1. K2AuAgO4 (Amm2), (010) slab, 8.6 Å thick: LDA E_vac − E_VBM 3.9 eV
2. Fe4Co3Ni9 (P-4m2): PBEsol+SOC density of states N(E) averaged over approximately EF ± 0.4 eV 0.854 states/eV per atom, largest on-site spin moment 2.850 μ_B, largest single-atom μ_orb (magnitude) 0.070 μ_B
3. KAuC2 (P4/mmm), (110) slab, 6.0 Å thick: TPSS electron affinity 2.4 eV
4. triclinic La2W2O9, cadmium substitutional on lanthanum (site 2 of 2), 1 in every 4 substituted: r²SCAN energy of substitution 9.2 eV
5. MoAl5 (R-3c), zinc substitutional on molybdenum, with 12.5% zinc: r²SCAN lattice parameter a 4.895 angstrom, c 26.44 angstrom, average nearest-neighbor distance at the 12-coordinate dopant site 2.818 angstrom, lattice volume change on a per-atom basis 0.591 %
6. GeBi2Se4 (R-3m), neutral germanium antisite on the bismuth site, +0.8% biaxial strain in the (0001) plane of the ordered structure, 28-atom supercell, referenced to the pure elements: MACE-MPA-0 (machine-learned potential) (remark: doubtful: it relaxed to a cell whose proportions differ from the given one's by over 8%) formation energy E_f -0.3 eV
7. Nb5Pd4As4 (I4/m), (110) slab, 7.4 Å thick: GGA-PBEsol calculated Eg 0.0 eV
8. Co3Ni (Pm-3m), (111) surface, 8.0 Å film: rev-vdW-DF2 work function φ 5.4 eV
9. alpha-RbN3 (I4/mcm), K substituting for Rb, 1 in 8: GGA-PBEsol energy of substitution 0.0 eV
10. BaZrO3 (R-3c), (10-10) slab, 5.1 Å thick: GGA-PBEsol E_vac − E_VBM 4.4 eV
11. RuO2 (P42/mnm): rev-vdW-DF2 density of states N(E) averaged over approximately EF ± 0.4 eV 0.680 states/eV per atom
12. PbAl2TiO6 (C2/c), (001) slab, 5.5 Å thick: r²SCAN E_vac − E_VBM 6.3 eV
13. 2H-BaNiO3 (P63/mmc): PET-OMAD-S (machine-learned potential) Hill shear modulus 20.68 GPa, Young's modulus (Voigt–Reuss–Hill average) 57.63 GPa, C11 160.9 GPa, C12 65.67 GPa, C13 31.45 GPa, C33 237.7 GPa
14. MgSnN2 (I-42d): B3LYP calculated widest gap in the density of states around EF 2.581 eV, calculated energy gap between occupied and unoccupied states 2.581 eV; vs expt.: MgSnN2 (alloy, Fm-3m): band gap = 2.3 eV
15. FeBi2HfO6 (P21/c), (010) slab, 6.0 Å thick: GGA-PBEsol largest on-site spin moment 3.462 μ_B
16. SiO2 (I-42d), lithium substitutional on silicon, with 6.25% lithium: r²SCANh calculated widest gap in the density of states around EF 4.619 eV, total spin moment ms of the cell 3 μ_B, largest on-site spin moment 0.570 μ_B; vs expt.: undoped SiO2 (phase not stated): band gap = 9.0 eV (300 K)
17. ZrNi2Si2 (I4/mmm), palladium substitutional on zirconium, 1 in every 5 substituted: HSE density of states N(E) averaged over approximately EF ± 0.4 eV 0.377 states/eV per atom
18. Ti3TaW4 (Cmm2): r²SCAN formation energy per atom 0.0 eV atom⁻¹
19. CsGaS3 (P21/c): HSE calculated widest gap in the density of states around EF 3.625 eV, calculated energy gap between occupied and unoccupied states 3.625 eV; vs expt.: band gap = 2.78 eV (powder, optical absorption edge)
20. Hf3VS2Se6 (Cm), sheet, 1 layer: r²SCAN+D3(BJ)-ATM magnetization M 0.1 μB/atom
21. D022 VAl3, tantalum substitutional on aluminum (site 2 of 2), 1 in every 27 substituted: WC (remark: doubtful: it includes the strain energy of another functional's geometry) energy of substitution 1.6 eV
22. PtNi4CuAl6 (P4mm): AM05 density of states N(E) averaged over approximately EF ± 0.4 eV 0.352 states/eV per atom
23. TiRhGe (P63/mmc), (11-20) slab, 8.6 Å thick: vdW-DF3-opt1 calculated Eg 0.0 eV
24. Sc3RhGaAl2Sn2, (010) thin film, ~12 Å thick ({10-10} of the parent hexagonal lattice): BEEF-vdW density of states N(E) averaged over approximately EF ± 0.2 eV 0.524 states/eV per atom